DFT results

* delafossite LaCuO2 in R-3m: LDA K0 119 GPa [experiment: bulk modulus = 154 GPa (delafossite, rhombohedral, powder, high-pressure XRD)]
* defect chalcopyrite cadmium gallium telluride: PET-OMAD-S (machine-learned potential) K0 29 GPa
* ZrPtSi in F-43m: LDA K0 176 GPa
* zinc telluride, at 4 GPa: PBEsol K0 69 GPa [experiment: ZnTe (F-43m) at ambient pressure: bulk modulus = 51 GPa]
* alpha-chromium, at 4 GPa: PBEsol K0 302 GPa [experiment: Cr (bcc, Im-3m) at ambient pressure: bulk modulus = 162 GPa (298 K, from elastic constants)]
* RuIr in P4/mmm: PBEsol K0 372 GPa
* scandium monosulfide in P6₃/mmc: PBEsol K0 109 GPa
* rock-salt NaBr in Fm-3m, at 6 GPa: PET-OMAD-S (machine-learned potential) K0 51 GPa [experiment: NaBr (rocksalt, Fm-3m) at ambient pressure: bulk modulus = 19.9 GPa (293 K)]
* Cr3Si-type V₃Pt: PBEsol K0 241 GPa
* PtCuAl3 in P3m1: EAM (force field) K0 87 GPa
* MoNiAl₂ in Fm-3m: PET-OMAD-S (machine-learned potential) K0 161 GPa
* TaHfN in P4/nmm: PET-OMAD-S (machine-learned potential) K0 180 GPa